Simulation summary

wurtzite MgO(10-10) surface, 14.3 Å thin film by DFT-PBE -> calculated VBM–CBM gap 2.70 eV; vs measured: bulk MgO (rocksalt, Fm-3m): band gap = 7.5 eV (direct)
MgGeN2 (space group P3m1), (11-20) surface, 9.7 Å film by HSE06@PBE -> calculated VBM–CBM gap 1.86 eV; vs measured: MgGeN2 (Pna21): band gap = 4.28 eV (film, optical transmittance)
LaNi2P2 (space group I4/mmm), (100) surface, 5.9 Å film by DFT (LDA) -> calculated VBM–CBM gap 0.00 eV; vs measured: bulk LaNi2P2 (I4/mmm): band gap = 0 eV (metallic, no gap)
monoclinic ZrO2 (space group P21/c) by PBE0@PBE -> calculated VBM–CBM gap 6.32 eV; vs measured: band gap = 5.5 eV
GeO8Si3 (space group P2) by PBEsol+D3(BJ) -> calculated VBM–CBM gap 4.33 eV
Br2GeI2Pb (space group P2/m), nanosheet, 2 monolayers by DFT (LDA) -> calculated VBM–CBM gap 2.04 eV
MoSi2-type Ti2Zn (space group I4/mmm) by DFT (LDA) -> calculated VBM–CBM gap 0.00 eV
rock-salt MgSe (space group Fm-3m) by GW (G0W0@PBEsol) -> calculated VBM–CBM gap 2.83 eV; vs measured: MgSe (zinc blende, F-43m): band gap = 4.05 eV (300 K)
BeP2Si (space group R3m) by DFT-HSE06 -> calculated VBM–CBM gap 0.87 eV
InN2Sc (space group P3m1) by DFT-PBE -> calculated VBM–CBM gap 1.53 eV
Bi2Sb2SeTe5 (space group C2/m), nanosheet, 2 monolayers by DFT-HSE06 -> calculated VBM–CBM gap 0.64 eV
ClINi (space group R3m), nanosheet, 1L by LDA (VWN)+U -> calculated VBM–CBM gap 1.31 eV
Ga2SeTe (space group R3m), nanosheet, 1L by HSE06@PBE -> calculated VBM–CBM gap 1.90 eV; vs measured: GaTe0.5Se0.5 (alloy, monoclinic, C2/m): band gap = 1.8 eV (nanostructure, photoluminescence)
Cu5Al (space group P2/m), (001) surface, 19.0 Å film by DFT-PBE -> calculated VBM–CBM gap 0.00 eV
BaNiO3-type BaS3Ti by DFT-PBE -> calculated VBM–CBM gap 0.00 eV; vs measured: band gap = 0.27 eV (lowest infrared absorption edge)
Hf2S2Se4Zr (space group Cm), nanosheet, 1L by PBE+D3(BJ) -> calculated VBM–CBM gap 0.53 eV
Hf3Se5Te, nanosheet by DFT-PBEsol -> calculated VBM–CBM gap 0.21 eV
InGaSe2 (space group R3m) by DFT-PBEsol -> calculated VBM–CBM gap 0.26 eV
TiIrSi2 (space group P21/m), (001) surface, 12.0 Å film by DFT-PBE -> calculated VBM–CBM gap 0.00 eV
Y2Al3SnSi (space group Cm), (010) surface, 4.1 Å film by DFT-r2SCAN -> calculated VBM–CBM gap 0.00 eV
CdSe2Zn (space group P3m1) by DFT-PBE -> calculated VBM–CBM gap 0.62 eV; vs measured: CdSe2Zn (alloy, F-43m): band gap = 2.1 eV (experimental value quoted from Adachi's 2009 compilation)
D022-TiGa3 (space group I4/mmm), (100) surface, 7.5 Å film by WC -> calculated VBM–CBM gap 0.00 eV; vs measured: bulk TiGa3 (tetragonal, I4/mmm): band gap = 0 eV (a metal, no gap)
CoNi (space group P4/mmm) by DFT (LDA) -> calculated VBM–CBM gap 0.00 eV
alpha-cristobalite GaO4P(110) surface, 14.5 Å thin film by DFT (LDA) -> calculated VBM–CBM gap 4.19 eV; vs measured: bulk GaO4P (P3121): band gap = 7.1 eV
bulk Janus 3R-MoSSe, nanosheet, 2 monolayers by PBE+rVV10L -> calculated VBM–CBM gap 0.91 eV; vs measured: MoSSe (Janus 1H monolayer, P3m1): optical gap = 1.75 eV (monolayer, 77 K, photoluminescence)
beta-HgS(110) surface, 14.6 Å thin film by DFT-PBE -> calculated VBM–CBM gap 0.34 eV; vs measured: HgS (F-43m): optical gap = 0.54 eV (film, absorption edge from transmission and reflection)
AsB3BiSb(11-20) surface (space group P3m1), 3.7 Å thin film by DFT-HSE06 -> calculated VBM–CBM gap 1.71 eV
corundum-type In2O3 (space group R-3c), (0001) surface, 7.3 Å film by HSE06@PBE -> calculated VBM–CBM gap 2.99 eV; vs measured: bulk In2O3 (corundum (α), R-3c): optical gap = 3.7 eV
L12 Pd3Sn(111) surface, 6.9 Å thin film by DFT-PBE -> calculated VBM–CBM gap 0.00 eV
HfO4Ti(100) surface (space group I-4m2), 5.8 Å thin film by rSCAN -> calculated VBM–CBM gap 2.98 eV; vs measured: HfO4Ti (orthorhombic, Pbcn): optical gap = 3.42 eV (film, as deposited, indirect allowed transition, XPS Hf:Ti 0.48:0.52, optical absorption)
MoSi6W2(001) surface (space group C222), 6.6 Å thin film by r2SCAN+D3(BJ) -> calculated VBM–CBM gap 0.00 eV
Ga6SSe2Te3, nanosheet by DFT (LDA) -> calculated VBM–CBM gap 1.10 eV